Simulation summary

* rhombohedral Ga₄PAs₃ in R3m: r2SCAN computed largest spacing between adjacent energy levels near the Fermi level 1.201 eV, computed E_LUMO − E_HOMO 1.201 eV [measured: Ga4PAs3 (alloy, F-43m): band gap = 1.72 eV (film, photoluminescence)]
* hexagonal MoWS₄ in P6̄m2, neutral O at an interstitial site, 24-atom simulation cell: GFN1-xTB (tight binding) (remark: doubtful: it relaxed to a cell whose proportions differ from the given one's by over 8%) computed largest spacing between adjacent energy levels near the Fermi level 0.978 eV, computed E_LUMO − E_HOMO 0.978 eV [measured: undoped MoWS4 (alloy, P63/mmc): band gap = 1.4 eV (photoluminescence at ambient conditions)]
* rhombohedral Ca₂SeTe in R3m: LAK computed largest spacing between adjacent energy levels near the Fermi level 3.104 eV, computed E_LUMO − E_HOMO 3.104 eV
* 6H-SiC in P63mc, B substituting for C (site 2 of 3), 1 in 24: PBEsol computed largest spacing between adjacent energy levels near the Fermi level 1.292 eV, computed E_LUMO − E_HOMO 0.000 eV [measured: undoped SiC (6H, P63mc): band gap = 3.0 eV (298 K)]